{"formula": "In6WO12", "sg": "R-3", "xc": "r²SCAN", "mean atomic volume [Å3/atom]": 12, "observed": "volume = 12.19 Å³/atom (diffraction)"}
{"formula": "CdBiS2Br", "sg": "C2/m", "xc": "MACE-MPA-0 (machine-learned potential)", "mean atomic volume [Å3/atom]": 26, "observed": "volume = 24.94 Å³/atom (293 K, diffraction)"}
{"formula": "PbSnSSe", "sg": "R3m", "xc": "GGA-PBEsol", "mean atomic volume [Å3/atom]": 27}
{"formula": "BN", "sg": "P-6m2", "xc": "LDA", "mean atomic volume [Å3/atom]": 9, "observed": "BN (F-43m): volume = 5.91 Å³/atom (diffraction)"}
{"formula": "Al4Zr2C5", "sg": "R-3m", "xc": "PET-MAD-S 1.6 (machine-learned potential)", "mean atomic volume [Å3/atom]": 12, "observed": "Al4Zr2C5 (R3m): volume = 11.86 Å³/atom (diffraction)"}
{"formula": "ordered PbGeSe0.5STe1.5", "sg": "Cm", "xc": "LDA", "mean atomic volume [Å3/atom]": 26}
{"formula": "AlB3N4", "sg": "P-6m2", "xc": "LDA", "mean atomic volume [Å3/atom]": 10}
{"formula": "GeBiSbTe4", "sg": "Pm", "xc": "rev-vdW-DF2", "mean atomic volume [Å3/atom]": 32}
{"formula": "ordered Sr0.25Ca0.75", "sg": "Pm-3m", "xc": "SevenNet-l3i5 (machine-learned potential)", "mean atomic volume [Å3/atom]": 45}
{"formula": "Li2SbNbO6", "sg": "R-3", "xc": "GGA-PBE", "mean atomic volume [Å3/atom]": 11}
{"formula": "Ag2GeS3", "sg": "Cmc2_1", "xc": "GGA-PBE", "mean atomic volume [Å3/atom]": 23, "observed": "volume = 22.06 Å³/atom (diffraction)"}
{"formula": "Sr2HfSnO6", "sg": "I4/m", "xc": "MACE-MPA-0+D3(BJ) (machine-learned potential)", "mean atomic volume [Å3/atom]": 14}
{"formula": "VNbO4", "sg": "I-4m2", "xc": "GGA-PBEsol", "mean atomic volume [Å3/atom]": 12}
{"formula": "Pb2SSe", "sg": "Cm", "xc": "r²SCAN", "mean atomic volume [Å3/atom]": 29}
{"formula": "B33 ZrNi", "xc": "GGA-PBE", "mean atomic volume [Å3/atom]": 17, "observed": "volume = 16.65 Å³/atom (diffraction)"}
{"formula": "RuNiSi2", "sg": "P4/mmm", "xc": "PET-OMat-S (machine-learned potential)", "mean atomic volume [Å3/atom]": 12}
{"formula": "TiB", "sg": "Pnma", "xc": "GGA-PBEsol", "mean atomic volume [Å3/atom]": 10, "observed": "volume = 10.67 Å³/atom (diffraction)"}
{"formula": "Ga4PAs2Sb", "sg": "P-42m", "xc": "r²SCAN", "mean atomic volume [Å3/atom]": 24}
{"formula": "ordered TiCl1.5Br1.5", "sg": "Pm", "xc": "PBE+D3(BJ)", "mean atomic volume [Å3/atom]": 25}
{"formula": "Na3In", "sg": "I4/mmm", "xc": "GGA-PBEsol", "mean atomic volume [Å3/atom]": 28}
{"formula": "Al2CS", "sg": "R3m", "xc": "r²SCAN", "mean atomic volume [Å3/atom]": 15}
{"formula": "Co4HfZrSiGe3", "sg": "Amm2", "xc": "WC", "mean atomic volume [Å3/atom]": 14}
{"formula": "wurtzite ZnTe", "sg": "P63mc", "xc": "SevenNet-0+D3(BJ) (machine-learned potential)", "mean atomic volume [Å3/atom]": 28, "observed": "volume = 27.59 Å³/atom (diffraction)"}
{"formula": "B2 FeCo", "sg": "Pm-3m", "xc": "GGA-PBEsol", "mean atomic volume [Å3/atom]": 11, "observed": "volume = 11.66 Å³/atom (diffraction)"}
{"formula": "face-centered cubic Ag", "xc": "GGA-PBE", "mean atomic volume [Å3/atom]": 18, "observed": "volume = 16.87 Å³/atom (diffraction)"}
{"formula": "GaAlNAs", "sg": "P3m1", "xc": "PET-MAD-S 1.6 (machine-learned potential)", "mean atomic volume [Å3/atom]": 16}
{"formula": "AuGaSTe", "sg": "R3m", "xc": "CHGNet 0.3.0 (machine-learned potential)", "mean atomic volume [Å3/atom]": 26}
{"formula": "Nb2AsP", "sg": "Pc", "xc": "GGA-PBE", "mean atomic volume [Å3/atom]": 17}
{"formula": "Rh3Co7Ru2", "sg": "P321", "xc": "GGA-PBEsol", "mean atomic volume [Å3/atom]": 12}
{"formula": "ordered Hf0.5Zr0.5SiO4", "sg": "I-4", "xc": "GGA-PBE", "mean atomic volume [Å3/atom]": 10}
{"formula": "Li4AsP3Se8", "sg": "Cm", "xc": "r²SCAN", "mean atomic volume [Å3/atom]": 22}
{"formula": "TiNbC", "sg": "P3m1", "xc": "r²SCAN", "mean atomic volume [Å3/atom]": 14}